DFT results

Formula & Symmetry & measured & Functional & Remark & Result \\
\hline
MnCrTe2I & Pnma & - & r2SCAN+rVV10 & - & highest magnetic moment on any atom 4.27 μ_B; magnetisation μ_0M 0.68 T; Fermi-level spin polarization magnitude 100 %; energy of the lowest non-ferromagnetic order relative to the ferromagnetic state 42 meV per magnetic atom \\
FeIrF6 & R-3, #148 & - & DFT (r2SCAN) & - & highest magnetic moment on any atom 3.93 μ_B; magnetisation μ_0M 0.00 T; energy of the lowest non-ferromagnetic order relative to the ferromagnetic state -1.8 meV per magnetic atom \\
Cs2BeVF6 & Pmc21, #26 & - & r2SCAN+U & - & highest magnetic moment on any atom 2.16 μ_B; magnetisation μ_0M 0.00 T; energy of the lowest non-ferromagnetic order relative to the ferromagnetic state -238 meV per magnetic atom \\
PbFe2O4 & Ama2, #40 & - & r2SCAN+U & - & highest magnetic moment on any atom 3.68 μ_B; magnetisation μ_0M 0.00 T; energy of the lowest non-ferromagnetic order relative to the ferromagnetic state -297 meV per magnetic atom \\
Ti3Te & I-4, #82 & - & DFT (r2SCAN) & - & highest magnetic moment on any atom 0.11 μ_B; magnetisation μ_0M 0.03 T; Fermi-level spin polarization magnitude 10 %; energy of the lowest non-ferromagnetic order relative to the ferromagnetic state 1 meV per magnetic atom \\
Eu4NiPt3 & Pmm2, #25 & - & DFT (r2SCAN) & - & highest magnetic moment on any atom 6.75 μ_B; magnetisation μ_0M 1.67 T; Fermi-level spin polarization magnitude 85 % \\
tetragonal FeV2O4 & - & FeV2O4 (spinel, Fd-3m): saturation moment per atom = 0.151 μB (4 K) & DFT (r2SCAN) & - & highest magnetic moment on any atom 3.47 μ_B; magnetisation μ_0M 0.00 T; Fermi-level spin polarization magnitude 100 %; energy of the lowest non-ferromagnetic order relative to the ferromagnetic state -148 meV per magnetic atom \\
RbGd(CO3)2 & C2/c & - & r2SCAN+rVV10 & the magnetic order is undecided & highest magnetic moment on any atom 6.87 μ_B; magnetisation μ_0M 0.00 T; energy of the lowest non-ferromagnetic order relative to the ferromagnetic state 0.0 meV per magnetic atom \\
KFeS2 & P21/c & KFeS2 (C2/c): ordered moment = 2.43 μB (powder, for Fe, neutron diffraction) & DFT (r2SCAN) & - & highest magnetic moment on any atom 3.32 μ_B; magnetisation μ_0M 0.00 T; energy of the lowest non-ferromagnetic order relative to the ferromagnetic state -564 meV per magnetic atom \\
Fe11Co3Sn2 & Pm-3m, #221 & - & DFT (r2SCAN) & - & highest magnetic moment on any atom 2.88 μ_B; magnetisation μ_0M 2.05 T; Fermi-level spin polarization magnitude 40 %; energy of the lowest non-ferromagnetic order relative to the ferromagnetic state 156 meV per magnetic atom \\
NaCrTi2O6 & C2/m, #12 & - & DFT (r2SCAN) & - & highest magnetic moment on any atom 2.37 μ_B; magnetisation μ_0M 0.28 T; energy of the lowest non-ferromagnetic order relative to the ferromagnetic state 0.0 meV per magnetic atom \\
Cs2MnSnS4 & I-4 & - & DFT (PBE) & - & highest magnetic moment on any atom 3.94 μ_B; magnetisation μ_0M 0.00 T; energy of the lowest non-ferromagnetic order relative to the ferromagnetic state -33 meV per magnetic atom \\
Mn3FeGaS6 & C2, #5 & - & DFT (r2SCAN) & - & highest magnetic moment on any atom 4.07 μ_B; magnetisation μ_0M 0.00 T; energy of the lowest non-ferromagnetic order relative to the ferromagnetic state -265 meV per magnetic atom \\
CrMnSn4 & P4/nbm, #125 & - & DFT (r2SCAN) & - & highest magnetic moment on any atom 3.72 μ_B; magnetisation μ_0M 0.00 T; Fermi-level spin polarization magnitude 0.0 %; energy of the lowest non-ferromagnetic order relative to the ferromagnetic state -40 meV per magnetic atom \\
MnNbI6 & P312, #149 & - & r2SCAN+U+rVV10 & - & highest magnetic moment on any atom 4.60 μ_B; magnetisation μ_0M 0.24 T; energy of the lowest non-ferromagnetic order relative to the ferromagnetic state 5 meV per magnetic atom \\
Eu2PBr2 & P-3m1, #164 & - & r2SCAN+rVV10 & the magnetic order is undecided & highest magnetic moment on any atom 6.56 μ_B; magnetisation μ_0M 1.00 T; Fermi-level spin polarization magnitude 100 %; energy of the lowest non-ferromagnetic order relative to the ferromagnetic state 0.0 meV per magnetic atom \\
TlMoCl4 & C2/m & - & r2SCAN+rVV10 & - & highest magnetic moment on any atom 1.91 μ_B; magnetisation μ_0M 0.00 T; energy of the lowest non-ferromagnetic order relative to the ferromagnetic state -90 meV per magnetic atom \\
Na5CoO4F2 & P-1, #2 & - & DFT (r2SCAN) & - & highest magnetic moment on any atom 2.86 μ_B; magnetisation μ_0M 0.00 T; energy of the lowest non-ferromagnetic order relative to the ferromagnetic state -44 meV per magnetic atom \\
MnCl3 & R3, #146 & - & r2SCAN+rVV10 & - & highest magnetic moment on any atom 4.36 μ_B; magnetisation μ_0M 0.00 T; energy of the lowest non-ferromagnetic order relative to the ferromagnetic state -1.9 meV per magnetic atom \\
Zn2Mn3OsO8 & R-3m, #166 & - & DFT (r2SCAN) & - & highest magnetic moment on any atom 3.68 μ_B; magnetisation μ_0M 0.82 T; Fermi-level spin polarization magnitude 100 %; energy of the lowest non-ferromagnetic order relative to the ferromagnetic state -63.2 meV per magnetic atom \\
KGd2CuMo4O16 & C2/c, #15 & - & DFT (r2SCAN) & the magnetic order is undecided & highest magnetic moment on any atom 6.87 μ_B; magnetisation μ_0M 0.00 T; energy of the lowest non-ferromagnetic order relative to the ferromagnetic state 0.0 meV per magnetic atom \\
Co4Pd3Pt & R-3m, #166 & - & DFT (r2SCAN) & - & highest magnetic moment on any atom 2.15 μ_B; magnetisation μ_0M 0.99 T; Fermi-level spin polarization magnitude 74 %; energy of the lowest non-ferromagnetic order relative to the ferromagnetic state 64 meV per magnetic atom \\
Cs4Co3O8 & P-4, #81 & - & r2SCAN+U & the magnetic order is undecided & highest magnetic moment on any atom 2.68 μ_B; magnetisation μ_0M 0.00 T; Fermi-level spin polarization magnitude 0.0 %; energy of the lowest non-ferromagnetic order relative to the ferromagnetic state -194 meV per magnetic atom \\
CdNiF5 & P-1, #2 & - & r2SCAN+U & - & highest magnetic moment on any atom 0.93 μ_B; magnetisation μ_0M 0.00 T; energy of the lowest non-ferromagnetic order relative to the ferromagnetic state -22 meV per magnetic atom \\
Ta2V3CoOs2 & Pm, #6 & - & DFT (r2SCAN) & - & highest magnetic moment on any atom 1.27 μ_B; magnetisation μ_0M 0.00 T; Fermi-level spin polarization magnitude 0.0 %; energy of the lowest non-ferromagnetic order relative to the ferromagnetic state -17 meV per magnetic atom \\
CrF2 & Pna21, #33 & CrF2 (monoclinic distorted rutile, P21/c): ordered moment = 3.6 μB (for Cr, neutron powder diffraction) & r2SCAN+U+rVV10 & - & highest magnetic moment on any atom 3.11 μ_B; magnetisation μ_0M 1.24 T; energy of the lowest non-ferromagnetic order relative to the ferromagnetic state 2 meV per magnetic atom \\
Cu2Cr5Se8 & P-3m1, #164 & - & r2SCAN+rVV10 & - & highest magnetic moment on any atom 3.45 μ_B; magnetisation μ_0M 0.65 T; Fermi-level spin polarization magnitude 100 %; energy of the lowest non-ferromagnetic order relative to the ferromagnetic state 16 meV per magnetic atom \\
RbOsTaO6 & Imma, #74 & - & r2SCAN+rVV10 & - & highest magnetic moment on any atom 0.85 μ_B; magnetisation μ_0M 0.17 T; Fermi-level spin polarization magnitude 100 %; energy of the lowest non-ferromagnetic order relative to the ferromagnetic state 6 meV per magnetic atom \\
Cs3Cr2I9 & R3m, #160 & - & DFT (PBE) & - & highest magnetic moment on any atom 2.95 μ_B; magnetisation μ_0M 0.00 T; energy of the lowest non-ferromagnetic order relative to the ferromagnetic state -2 meV per magnetic atom \\
Cs5GdSe4 & Pmmn, #59 & - & DFT (PBE) & - & highest magnetic moment on any atom 6.93 μ_B; magnetisation μ_0M 0.16 T; energy of the lowest non-ferromagnetic order relative to the ferromagnetic state 0.0 meV per magnetic atom \\
PbMoF6 & R-3 & - & r2SCAN+U & the magnetic order is undecided & highest magnetic moment on any atom 1.12 μ_B; magnetisation μ_0M 0.17 T; energy of the lowest non-ferromagnetic order relative to the ferromagnetic state 0.0 meV per magnetic atom \\
Mn2O3 & C2/c & Mn2O3 (Pbca): ordered moment = 3.5 μB (for Mn, 2 K, neutron powder diffraction) & r2SCAN+U+rVV10 & - & highest magnetic moment on any atom 3.28 μ_B; magnetisation μ_0M 0.00 T; energy of the lowest non-ferromagnetic order relative to the ferromagnetic state -17 meV per magnetic atom \\